Simulation summary

PBE+U predicts that YSe2VO8 (Aem2, No. 39) has a unit-cell parameter a of 10.84 Å, a cell length b of 7.342 Å and a lattice parameter c of 8.177 Å. Experiment gives it a = 10.404, b = 7.59, c = 7.834 Å (298 K, diffraction, on the paper's own axes).
rev-vdW-DF2 predicts that AlB2N3 (Cmcm, No. 63) has a unit-cell parameter a of 2.669 Å, a cell length b of 14.45 Å, a lattice parameter c of 5.852 Å, a calculated density of 2.668 g/cc and a mean NN distance of 1.507 Å.
rev-vdW-DF2 gives PbGe5C2 (P3m1, No. 156) (under 0.5 GPa pressure) a unit-cell parameter a of 3.528 Å, a lattice parameter c of 27.87 Å, a calculated density of 6.571 g/cc, a mean NN distance of 2.202 Å, a smallest first-neighbour distance of carbon of 1.977 Å and a largest C–ligand distance in the first coordination shell of 2.226 Å.
PBE predicts that Li2SrHfGe2 (P-62m, No. 189) ([11-20] axis strained uniaxially by -3.6%) has a unit-cell parameter a of 6.894 Å, a lattice parameter c of 8.970 Å, a calculated density of 5.862 g/cc, a mean NN distance of 2.740 Å, a smallest first-neighbour distance of lithium of 2.622 Å and a largest Li–ligand distance in the first coordination shell of 2.860 Å.
PBEsol gives Nb2TiVO8 (Cm) (-0.75% uniaxial strain along [010]) a unit-cell parameter a of 12.29 Å, a cell length b of 3.870 Å, a lattice parameter c of 6.591 Å, a calculated density of 4.566 g/cc, a mean NN distance of 1.890 Å and a smallest first-neighbour distance of vanadium of 1.853 Å.
r²SCAN predicts that InAl3As4 (P2/m) (at 5 GPa) has a unit-cell parameter a of 6.075 Å, a cell length b of 3.730 Å, a lattice parameter c of 6.522 Å, a calculated density of 5.568 g/cc, a mean NN distance of 2.583 Å and a smallest first-neighbour distance of arsenic of 2.525 Å.
PBE gives YZr2Ni3Al3 (Imm2, No. 44) (ε_biax = +2.4% in the (001) plane) a unit-cell parameter a of 7.302 Å, a cell length b of 12.38 Å, a lattice parameter c of 6.843 Å, a calculated density of 5.674 g/cc, a mean NN distance of 2.604 Å and a smallest first-neighbour distance of nickel of 2.473 Å.
PBEsol gives Fe2CoPd (P4/mmm, No. 123) a unit-cell parameter a of 3.679 Å, a lattice parameter c of 3.565 Å, a calculated density of 9.536 g/cc, a mean NN distance of 2.561 Å, a smallest first-neighbour distance of palladium of 2.561 Å and a largest Pd–ligand distance in the first coordination shell of 2.601 Å.
PBE gives ordered CdSe0.5Te0.5 (R3m, No. 160) (ε_biax = +1% in the (0001) plane) a unit-cell parameter a of 4.578 Å, a lattice parameter c of 22.03 Å, a calculated density of 5.375 g/cc, a mean NN distance of 2.738 Å, a smallest first-neighbour distance of tellurium of 2.835 Å and a largest Te–ligand distance in the first coordination shell of 2.864 Å.
rVV10 gives VNbS4 (P-6m2) (-1.2% biaxial strain in the (0001) plane) a unit-cell parameter a of 3.262 Å, a lattice parameter c of 12.22 Å, a calculated density of 4.013 g/cc, a mean NN distance of 2.438 Å, a smallest first-neighbour distance of niobium of 2.480 Å and a largest Nb–ligand distance in the first coordination shell of 2.480 Å.
PBEsol gives ordered Mg0.75Zn0.25O (Pmmm, No. 47) ([100] axis strained uniaxially by -2%) a unit-cell parameter a of 2.933 Å, a cell length b of 4.252 Å, a lattice parameter c of 5.987 Å, a calculated density of 4.499 g/cc, a mean NN distance of 2.089 Å and a smallest first-neighbour distance of zinc of 2.120 Å.
PBE predicts that Fe8Co7Ni (P4/mmm) (+0.5% biaxial strain in the (001) plane) has a unit-cell parameter a of 2.862 Å, a lattice parameter c of 22.59 Å, a calculated density of 8.238 g/cc, a mean NN distance of 2.465 Å, a smallest first-neighbour distance of cobalt of 2.453 Å and a largest Co–ligand distance in the first coordination shell of 2.472 Å.
PBEsol gives BaSrRu2O6 (Amm2, No. 38) a unit-cell parameter a of 7.448 Å, a cell length b of 3.242 Å, a lattice parameter c of 10.31 Å, a calculated density of 6.979 g/cc and a mean NN distance of 2.105 Å.
r²SCAN predicts that ZrPtNi2Si4 (Pm) has a unit-cell parameter a of 5.100 Å, a cell length b of 3.524 Å, a lattice parameter c of 6.685 Å, a calculated density of 7.361 g/cc, a mean NN distance of 2.363 Å and a lattice angle β of the conventional cell of 104.3 deg.
r²SCAN gives SnGe5Si2 (P3m1) (P3m1 order with 20% unlike pairs) a unit-cell parameter a of 4.036 Å, a lattice parameter c of 13.29 Å, a calculated density of 4.766 g/cc and a mean NN distance of 2.440 Å.
r²SCAN predicts that Pt2HgTe3 (P-3m1, No. 164) (ε_biax = -3% in the (0001) plane) has a unit-cell parameter a of 7.718 Å, a lattice parameter c of 5.747 Å, a calculated density of 10.91 g/cc, a mean NN distance of 2.666 Å, a smallest first-neighbour distance of platinum of 2.617 Å and a largest Pt–ligand distance in the first coordination shell of 2.874 Å.